With r2SCAN, we obtain for LaPaAl₂ (space group Amm2, No. 38) a mean atomic volume of 26.7 Å3/atom. With r2SCAN+rVV10, we obtain for Y₃RuI₃ (space group P2₁/m, No. 11) a mean atomic volume of 31.5 Å3/atom. With HSE06, we obtain for ThTiO4 (space group I41/amd) a mean atomic volume of 14.8 Å3/atom. Calculations on Co2SiO4 (space group Pmn21) with r2SCAN+U yield a mean atomic volume of 12.8 Å3/atom. In experiments on Co2SiO4 (Pnma), the volume is 10.62 Å³/atom (diffraction).